crystal & symmetry & method & energy of formation [eV per atom] & experiment \\
\hline
cubic Na$_3$Li$_5$Te$_4$ & P$\bar{4}$3m, #215 & GGA-PBEsol & -0.94 & - \\
rhombohedral RbICl$_2$ & R$\bar{3}$m, #166 & RPA@r²SCAN & -1.30 & RbICl2 (Pnma): formation enthalpy = -491.3 kJ/mol (powder, reaction calorimetry with aqueous silver nitrate) \\
tetragonal scheelite BiVO$_4$ & - & HSE & -1.95 & - \\
orthorhombic Al$_3$BP$_2$As$_2$ & Pmm2, #25 & r²SCAN & -0.41 & - \\